{"compound": "α-GeTe", "space_group": "R3m", "method": "BEEF-vdW", "bulk modulus [GPa]": 25, "lab value": "bulk modulus 49.9 GPa"}
{"compound": "IrSrO3", "space_group": "R-3c", "method": "r²SCAN", "bulk modulus [GPa]": 190, "lab value": "IrSrO3 (Pnma): bulk modulus 187.1 GPa"}
{"compound": "Ru5Zr2Si3", "space_group": "Cmc2_1", "method": "r²SCAN", "bulk modulus [GPa]": 225}
{"compound": "AuLaSb2", "space_group": "P4/nmm", "method": "SCAN", "bulk modulus [GPa]": 71}